Within PET-OMat-S+D3(BJ) (machine-learned potential), tetragonal KNa₂CuO₂ [I4mm, tetragonal] is found to have a mean atomic volume of 16.6 Å³/atom.

AsAlNSb [R3m] was studied in vdW-DF2, where its mean atomic volume equals 23.7 Å³/atom.

When CaTe (Fm-3m) is measured, the volume is 31.93 Å³/atom (diffraction). Within DFT (LDA), rock-salt CaTe [Fm-3m] is found to have a mean atomic volume of 30.0 Å³/atom.

Experimentally, unstrained CdTe (F-43m) has a volume of 34.01 Å³/atom (diffraction). cadmium telluride (CdTe) ((001)-plane biaxial strain: +1.5%) was studied in DFT (LDA), where its mean atomic volume equals 32.8 Å³/atom.